Simulation summary

Within HSE06 hybrid DFT, cubic HfNb2O7 (Pa-3) is found to have a calculated minimum direct band gap of 5.39 eV, a ρ of 4.06 g cm⁻³ and a decomposition energy ΔEd (compound minus competing phases) of 31 meV atom⁻¹.
Within HSEsol, cubic perovskite BaZrO3 is found to have a calculated minimum direct band gap of 4.94 eV, a ρ of 6.37 g cm⁻³ and a decomposition energy ΔEd (compound minus competing phases) of -49 meV atom⁻¹. Experiment gives it a smallest direct gap of 4.86 eV (cubic perovskite, UV-visible transmittance) and a density of 6.26 g/cm³ (cubic, theoretical (X-ray) density).
orthorhombic Zn2SiTe4 (Pnma) was studied in HSE06 hybrid DFT, where its calculated minimum direct band gap equals 1.88 eV and its calculated band-gap energy (incl. SOC) equals 1.39 eV.
Within HSE06 hybrid DFT, monoclinic Sr2Co(BO3)2 (C2/m) is found to have a calculated minimum direct band gap of 4.59 eV and a calculated band-gap energy (incl. SOC) of 4.57 eV. Experiment gives it a band gap of 3.5 eV (powder, UV-vis diffuse reflectance).
Within HSE06 hybrid DFT, marcasite LiO2 is found to have a calculated minimum direct band gap of 2.38 eV.
Bi2CdO2Se2 (P-4m2) was studied in HSE06 hybrid DFT, where its calculated minimum direct band gap equals 2.16 eV.
Within r²SCAN+U, cubic CaSc2O4 (Fd-3m) is found to have a calculated minimum direct band gap of 4.55 eV.
Within HSE06 hybrid DFT, monoclinic K2BeO2 (P21/c) is found to have a calculated minimum direct band gap of 4.80 eV.
ScCrO3 (Pnma) was studied in HSE06 hybrid DFT, where its calculated minimum direct band gap equals 4.34 eV.
Within HSE06 hybrid DFT, andalusite (Al2SiO5) is found to have a calculated minimum direct band gap of 6.83 eV. Measurements on Al2SiO5 (Pnnm) find a band gap of 9.2 eV (andalusite, 300 K, normal-incidence specular reflectance).
LuMoO4 (P2/c) was studied in r²SCAN0, where its calculated minimum direct band gap equals 2.89 eV, its ρ equals 8.05 g cm⁻³ and its decomposition energy ΔEd (compound minus competing phases) equals -30 meV atom⁻¹.
Within HSE06 hybrid DFT, orthorhombic Sc2TeS2 (Immm) is found to have a calculated minimum direct band gap of 2.13 eV.
stannite-type Cu2MgSnSe4 was studied in HSE06 hybrid DFT, where its calculated minimum direct band gap equals 1.04 eV, its ρ equals 5.01 g cm⁻³ and its decomposition energy ΔEd (compound minus competing phases) equals -4 meV atom⁻¹. Experimentally, Cu2MgSnSe4 (I-42m) has a density of 5.197 g/cm³ (tetragonal, polycrystal, calculated from X-ray cell).
Within HSE06 hybrid DFT, Dion–Jacobson RbLaTa2O7 is found to have a calculated minimum direct band gap of 4.06 eV.
orthorhombic SrV2O5 (Pmmn) was studied in HSE06 hybrid DFT, where its calculated minimum direct band gap equals 3.33 eV.
Within r2SCAN meta-GGA, trigonal Mg3Nb6O11 (P-3m1) is found to have a calculated minimum direct band gap of 1.00 eV.
Within r²SCAN+rVV10, orthorhombic Al2SiTe (Pna21) is found to have a calculated minimum direct band gap of 1.29 eV.
Within HSE06 hybrid DFT, cubic ZnMnFe4O8 (F-43m) is found to have a calculated minimum direct band gap of 1.74 eV.
Within HSE06 hybrid DFT, rhombohedral CsPt2S3 (R-3m) is found to have a calculated minimum direct band gap of 2.21 eV.
rhombohedral GdBiO3 (R-3) was studied in HSE06 hybrid DFT, where its calculated minimum direct band gap equals 3.89 eV. In the lab, GdBiO3 (fluorite-type cubic, Fm-3m) shows a band gap of 2.25 eV (powder, UV-Vis diffuse reflectance).
Within r²SCANh, Sr7Mo4O19 (C2/m) is found to have a calculated minimum direct band gap of 3.32 eV, a calculated band-gap energy (incl. SOC) of 3.28 eV, a ρ of 5.52 g cm⁻³ and a decomposition energy ΔEd (compound minus competing phases) of 14 meV atom⁻¹.
tetragonal WMo2O6 (P42/mnm) was studied in r²SCANh, where its calculated minimum direct band gap equals 1.13 eV, its calculated band-gap energy (incl. SOC) equals 0.94 eV, its ρ equals 7.55 g cm⁻³ and its decomposition energy ΔEd (compound minus competing phases) equals 32 meV atom⁻¹.
tetragonal AgCu2SbS4 (I-42m) was studied in HSE06 hybrid DFT, where its calculated minimum direct band gap equals 0.53 eV.
Within HSE06 hybrid DFT, BiInS2 (P21/m) is found to have a calculated minimum direct band gap of 0.25 eV.
Within HSE06 hybrid DFT, BaSe3 (P-421m) is found to have a calculated minimum direct band gap of 1.99 eV. In experiments on it, the smallest direct gap is 1.7 eV (powder, optical absorption edge).
Within HSE06 hybrid DFT, CuGa5Se8 (P-42m) is found to have a calculated minimum direct band gap of 1.57 eV.
orthorhombic ScVO3 (Ibca) was studied in HSE06 hybrid DFT, where its calculated minimum direct band gap equals 2.53 eV.
Within HSE06 hybrid DFT, BeGeP2 (I-42d) is found to have a calculated minimum direct band gap of 1.93 eV.
Within HSE06 hybrid DFT, tetragonal Ba4Zr3O10 (I4/mmm) is found to have a calculated minimum direct band gap of 4.89 eV and a calculated band-gap energy (incl. SOC) of 4.68 eV.
Within HSE06 hybrid DFT, trigonal Y2ScN3 (P-3m1) is found to have a calculated minimum direct band gap of 1.63 eV, a ρ of 5.45 g cm⁻³ and a decomposition energy ΔEd (compound minus competing phases) of 52 meV atom⁻¹.
Within HSE06 hybrid DFT, hexagonal BaTiO3 (P63/mmc) is found to have a calculated minimum direct band gap of 3.36 eV, a calculated band-gap energy (incl. SOC) of 3.36 eV, a ρ of 5.92 g cm⁻³ and a decomposition energy ΔEd (compound minus competing phases) of 5 meV atom⁻¹. As measured, BaTiO3 (P63/mmc) has a density of 5.806 g/cm³ (hexagonal). As measured, BaTiO3 (tetragonal, P4mm) has a smallest direct gap of 3.13 eV (single crystal, 298 K, from k^2 extrapolation, optical absorption edge) and a band gap of 3.3 eV.
Li2WO4 (Fd-3m) was studied in HSE06 hybrid DFT, where its calculated minimum direct band gap equals 6.50 eV, its calculated band-gap energy (incl. SOC) equals 6.46 eV, its ρ equals 5.72 g cm⁻³ and its decomposition energy ΔEd (compound minus competing phases) equals 51 meV atom⁻¹. Measurements on Li2WO4 (R-3) find an optical gap of 4.1 eV (direct-transition Tauc fit, Kubelka-Munk Tauc plot).